Calculated properties

Compound	Symmetry	System	Functional	Remark	Theoretical minimum direct energy gap [eV]	measured
Ga3AlP3As	Cm	+3% uniaxial strain along [010]	GW (G0W0 from PBE)	-	2.087	-
TiSiC2	R3m	-	DFT (PBEsol)	-	1.356	-
Ga3InN4	P3m1	-	PBE0@PBE	-	2.471	Ga3InN4 (alloy, P63mc): band gap 2.55 eV (film, 105 nm, 295 K, optical transmission)
Ta2O5	I4/mmm	at 5 GPa	HSE06@PBE	-	3.541	Ta2O5 (Amm2) at ambient pressure: band gap 4.0 eV (powder, diffuse reflectance)
Ge4SSe3	Pm	-0.5% biaxial strain in the (001) plane	GW (G0W0 from PBE)	-	1.223	-
CsAuCuBr3	Ama2	-	HSE06+D3(BJ)	-	2.267	-
GeBi2Sb2Te7	P3m1	-3% biaxial strain in the (0001) plane	HSE06@PBE	-	0.633	-
hexagonal diamond Si	P6_3/mmc	-	GW (G0W0 from LDA)	-	1.610	Si (Fd-3m): smallest direct gap 3.4 eV (300 K)
zinc blende CdTe	-	+1% uniaxial strain along [111]	B3LYP	-	1.858	unstrained CdTe (sphalerite, F-43m): band gap 1.5 eV (at Γ)
S2W	-	free-standing 2D crystal	PBE0@PBE	-	2.970	-
SiGe5	I-4m2	at 4.5 GPa	HSE06@PBE	-	0.919	-
Ge2N8Si3Sn	C2	-2% biaxial strain in the (001) plane	HSE06@PBE	-	3.893	-
Ga3In5N8	Cmm2	-	HSE06@PBE	-	1.075	-
CdSSeZn	Pmm2	-0.8% uniaxial strain along [001]	r²SCANh	-	1.978	Cd0.5Zn0.5S0.5Se0.5 (wurtzite, P63mc): band gap 2.43 eV (film, 300 K, optical transmission)
Ge4SSe2Te	Pm	+0.75% uniaxial strain along [100]	PBE0@PBE	-	1.928	-
N4Si2Zr	P2_1/m	-	HSE06@PBE	-	3.317	-
α-O8P2Sr3	-	-1% uniaxial strain along [11-20]	LAK	-	6.616	-
P2PbSi	R3m	at 2 GPa	r²SCAN+rVV10	doubtful: the gap is so narrow that the bands may be crossed or inverted	1.150	-
CsF3Hg	Pm-3m	on the lattice of CsPbF3	r2SCAN meta-GGA	-	2.667	-
Ba2BiNbO6	Pmm2	-	DFT-LDA	-	2.230	Ba2BiNbO6 (double perovskite, R-3): smallest direct gap 3.24 eV (film, UV-vis transmission and reflection)
CdMg4O6Zn	P2/m	at 16 GPa	DFT-LDA	-	2.968	-
Pb3SeSn2Te4	Cm	-	MS2	-	0.199	-
LiBiO3	R-3c	-2% biaxial strain in the (0001) plane	BLYP	-	0.752	unstrained LiBiO3 (Pccn): optical gap 1.7 eV (diffuse reflectance)
CdTe4Zn3	P3m1	+1.5% uniaxial strain along [0001]	PBE0	-	2.241	-
Mg3S4Zn	P-6m2	-	PBE+D4	-	1.631	-
antiperovskite FLi3O	Pm-3m	-	GW (G0W0 from PBE)	-	8.513	-
B-type O3Y2	-	-	DFT (PBE)	-	4.296	O3Y2 (bixbyite, Ia-3): band gap 5.5 eV
C6HfSi5	P3m1	-	HSE06@PBE	-	2.169	-
tetragonal O3PbTi	P4mm	-	revPBE	-	2.960	-
GaInSSe	-	free-standing 2D crystal	DFT-LDA	-	1.220	-
YGa2AlN4	Pm	-	DFT (PBEsol)	-	2.060	-
AsI3	-	free-standing 2D crystal, +2% biaxial strain in its plane	HSE06@PBE	-	3.000	-